Computed values

Al3Ga3AsP5 in No. 1 / GFN1-xTB (tight binding) / cell volume per atom 22.0 A^3/atom
CsSrBr3 in Pnma / SevenNet-0 (machine-learned potential) / cell volume per atom 42.3 A^3/atom
Zn2MgO3 in No. 12 / MACE-MPA-0 (machine-learned potential) / cell volume per atom 10.0 A^3/atom
SnHfO4 in No. 65 / GGA-PBE / cell volume per atom 12.7 A^3/atom
Ga2S3 in No. 164 / DFT-LDA / cell volume per atom 18.2 A^3/atom; vs experiment: Ga2S3 (Cc): volume 21.34 Å³/atom (294 K, diffraction)
Mo2WNbS8 in No. 44, (010) in-plane biaxial strain of -0.5% / vdW-DF / cell volume per atom 20.0 A^3/atom
TiHfNi2O6 in No. 146 / PET-OMat-S (machine-learned potential) / cell volume per atom 10.9 A^3/atom
HfTaSnS6 in P3m1, at 3 GPa / PBE+D3(BJ) / cell volume per atom 19.5 A^3/atom
AlB2P2As in No. 44, -1% strain applied along the [010] axis / PET-OMAD-S (machine-learned potential) / cell volume per atom 14.7 A^3/atom
GaN, (0001) in-plane biaxial strain of +2% / Stillinger-Weber (force field) / cell volume per atom 11.8 A^3/atom; vs experiment: unstrained GaN (P63mc): volume 11.52 Å³/atom (diffraction)
Pb2FeTaO6 in Fm-3m, +3% uniaxial strain along [111] / GGA-PBEsol (remark: not the ground state) / cell volume per atom 12.8 A^3/atom
B1 AgCl / r²SCAN+D3(BJ) / cell volume per atom 20.8 A^3/atom; vs experiment: volume 21.33 Å³/atom (diffraction)